Simulation summary

| compound | space group | system | theory | result | measured |
|---|---|---|---|---|---|
| BaScAgSe3 | P21/m | -1.6% biaxial strain in the (001) plane | DFT-r2SCAN | lattice constant a 8.207 Å; lattice constant b 4.088 Å; lattice constant c 9.645 Å; density 5.675 g/cm³; mean distance to the nearest neighbour 2.758 Å; shortest distance from Ba to its first shell of neighbours 3.226 Å | - |
| ordered Mg0.6Hg0.4S0.2Te0.8 | R3m | +2% uniaxial deformation along [1-100] | DFT-HSE06 | lattice constant a 4.555 Å; lattice constant c 54.82 Å; density 5.217 g/cm³; mean distance to the nearest neighbour 2.729 Å; shortest distance from Te to its first shell of neighbours 2.769 Å; longest distance from Te to its first shell of neighbours 2.835 Å | - |
| GeS2 | I-42d | -3% uniaxial deformation along [001] | DFT-HSE06 | lattice constant a 5.820 Å; lattice constant c 8.740 Å; density 3.068 g/cm³; mean distance to the nearest neighbour 2.224 Å; shortest distance from S to its first shell of neighbours 2.224 Å; longest distance from S to its first shell of neighbours 2.224 Å | unstrained GeS2 (I-42d): a = 5.48, c = 9.143 Å (diffraction); unstrained GeS2 (orthorhombic, Fdd2): density = 2.94 g/cm³ (single crystal) |
| TiYNO2 | I2_12_12_1 | - | DFT-HSE06 | lattice constant a 5.436 Å; lattice constant b 5.473 Å; lattice constant c 7.639 Å; density 5.342 g/cm³; mean distance to the nearest neighbour 2.024 Å | - |
| WAg2Br6 | R-3 | +1.5% isotropic strain within the (0001) plane | r²SCAN+rVV10 | lattice constant a 7.009 Å; lattice constant c 17.28 Å; density 5.956 g/cm³; mean distance to the nearest neighbour 2.584 Å; shortest distance from Br to its first shell of neighbours 2.523 Å; longest distance from Br to its first shell of neighbours 2.987 Å | - |
| Ru2IrO6 | P-3m1 | +1.6% biaxial strain in the (0001) plane | DFT-r2SCAN | lattice constant a 3.500 Å; lattice constant c 8.152 Å; density 9.413 g/cm³; mean distance to the nearest neighbour 2.058 Å; shortest distance from Ru to its first shell of neighbours 2.055 Å; longest distance from Ru to its first shell of neighbours 2.132 Å | - |
| Al3Mo2 | I4/mmm | - | DFT-r2SCAN | lattice constant a 3.326 Å; lattice constant c 13.79 Å; density 5.940 g/cm³; mean distance to the nearest neighbour 2.635 Å; shortest distance from Mo to its first shell of neighbours 2.546 Å; longest distance from Mo to its first shell of neighbours 2.919 Å | - |
| tetragonal perovskite HfSrO3 | - | +0.75% uniaxial deformation along [110] | DFT-HSE06 | lattice constant a 5.749 Å; lattice constant c 8.241 Å; density 7.659 g/cm³; mean distance to the nearest neighbour 2.178 Å; shortest distance from Hf to its first shell of neighbours 2.060 Å; longest distance from Hf to its first shell of neighbours 2.080 Å | unstrained HfSrO3 (perovskite): density = 7.74 g/cm³ (from unit-cell volume) |